Computed values

We ran PBEsol+DMFT on B substituting for N in V3Ga2N (space group P4132) (1 in 4) and found that its maximum long-time d-shell magnetic moment in the paramagnetic phase is 0.200 Bohr magnetons and its maximum equal-time d-shell moment is 1.841 Bohr magnetons.
When the (100) face of ZrNi2Si2 (zirconium nickel silicide) (space group P4/nmm) (d_slab = 7.6 Å) is calculated with r2SCAN+rVV10, the DOS within ~0.2 eV of EF is 0.543 states/eV per atom.
We ran r2SCAN+SOC on a neutral Pd vacancy (VPd) (site 1 of 5) in PtPd12Bi3 intermetallic (space group P4/mmm) (supercell of 32 atoms) and found that its DOS within ~0.4 eV of EF is 0.703 states/eV per atom.
When Zr4Rh4In3Ga intermetallic (space group Imm2) is calculated with r2SCAN meta-GGA, the DOS within ~0.4 eV of EF is 0.686 states/eV per atom and the formation energy referenced to the P-6m2 phases of ZrRhGa and ZrRhIn is 7.625 meV per atom.
We ran DFT (PBEsol) on a neutral P self-interstitial (P_i) in Hf4Bi2AsP (space group P-3m1) (supercell of 32 atoms) and found that its DOS within ~0.4 eV of EF is 0.343 states/eV per atom.
When the (100) surface of Mg2ZnS2Se (space group Cmc21) (17.9 Å film) is calculated with DFT (PBEsol), the E_vac − E_VBM is 6.00 eV.
When a neutral Sb vacancy (VSb) in a sheet of Sb2Te5 (supercell of 35 atoms) is calculated with DFT (PBEsol), the z_max − z_min of the atomic positions is 4.442 angstrom, the average outward displacement of the defect's nearest neighbors is -0.854 angstrom and the maximum displacement of a host atom from its unrelaxed position is 2.356 angstrom.
We ran DFT (PBEsol) on the (100) face of Co4Ni3 intermetallic (space group Immm) (d_slab = 3.6 Å) and found that its total magnetic moment per atom is 1.33 μB/atom.
We ran HSE06 hybrid DFT on the (100) surface of Si3C2Ge (space group Pmn21) (7.8 Å film) (remark: doubtful: this k-mesh is coarse for a metal) and found that its E_vac − E_VBM is 5.27 eV.
When the (10-10) face of Co2AlSi2 (cobalt aluminum silicide) (space group P-3m1) (d_slab = 6.7 Å) is calculated with HSE06 hybrid DFT, the electron work function is 4.65 eV.
When a neutral In self-interstitial (In_i) in Y4InSnC2 (yttrium indium tin carbide) (space group P-6m2) (supercell of 32 atoms) is calculated with DFT (PBEsol), the DOS within ~0.4 eV of EF is 0.461 states/eV per atom.
When a Br-on-Se substitution (BrSe) (site 2 of 2) in ScInSe2 (scandium indium selenide) (space group R3m) (site fraction 1/14) is calculated with HSE06 hybrid DFT (remark: doubtful: it includes the strain energy of another functional's geometry), the substitution energy E_sub is 0.24 eV.
We ran WC on Hf3Zr2TaN6 (hafnium zirconium tantalum nitride) (space group P3m1) and found that its DOS within ~0.4 eV of EF is 0.284 states/eV per atom.
When Cd3PbSSeTe2 (space group Fmmm) is calculated with HSE06 hybrid DFT, the calculated band gap is 0.00 eV.
We ran SOGGA on LiVOsSn intermetallic (space group F-43m) and found that its cell volume per atom is 14.4 A^3/atom.
We ran v2-sregTM on the (100) surface of YAgSi (space group Pnma) (14.1 Å film) and found that its DOS within ~0.2 eV of EF is 0.374 states/eV per atom.
We ran HSE06 hybrid DFT on BaLaPd2P2 (barium lanthanum palladium phosphide) (space group P-3m1) (remark: doubtful: it includes the strain energy of another functional's geometry) and found that its heat of formation is -1.34 eV per atom.
We ran r2SCAN meta-GGA on SrH2PbO2Br2 (010) (space group Cm) (d_slab = 10.1 Å) and found that its E_surf is 0.47 J/m2.
When TaNb14Sn intermetallic (space group P4/mmm) is calculated with DFT (PBEsol), the DOS within ~0.4 eV of EF is 1.130 states/eV per atom.
When the (010) surface of Ca2ZnNAs (space group P21/m) (3.8 Å film) is calculated with HSE06 hybrid DFT, the calculated band gap is 1.09 eV.
We ran MS-B86bl on a neutral Zr vacancy (VZr) in tetragonal ZrOS (space group P4/nmm) (24-atom supercell, elemental reference states) (remark: doubtful: it includes the strain energy of another functional's geometry) and found that its formation energy E_f is 10.67 eV.
We ran DFT (PBEsol) on the (001) face of PtCuZn3 intermetallic (space group C2/c) (d_slab = 6.5 Å) and found that its E_surf is 1.22 J/m2.
We ran PET-MAD-S 1.6 (machine-learned potential) on Ca2Ta2O7 (calcium tantalum oxide) (space group C2/m) and found that its cell volume per atom is 16.0 A^3/atom. When Ca2Ta2O7 (Fd-3m) is measured, the volume is 12.67 Å³/atom (diffraction).
We ran r2SCAN+D3(BJ)-ATM on an I-on-Se substitution (ISe) (site 4 of 4) in In3Ga5Te4Se4 (space group Pm) (site fraction 1/8) and found that its calculated largest spacing between adjacent energy levels near the Fermi level is 0.803 eV and its calculated energy gap between occupied and unoccupied states is 0.000 eV.